HSE06@PBE predicts that the cubic GaAs (110) surface (12.2 Å slab) has an electron affinity of 3.82 eV. Measurements on the (110) surface of GaAs (F-43m) find an electron affinity of 4.14 eV ((110) face, photoemission).
PBE+D3(BJ) predicts that a sheet of Ga2SeS [R3m] (1 layer) (remark: doubtful) has an electron affinity of 3.97 eV.
RPBE gives the monoclinic HfO2 (010) surface (7.8 Å slab) an electron affinity of 1.81 eV. Experiment gives HfO2 (phase not stated) an electron affinity of 2.5 eV.
PBEsol predicts that the orthorhombic MgZn2O3 (100) surface [#36] (14.6 Å slab) has an electron affinity of 4.69 eV.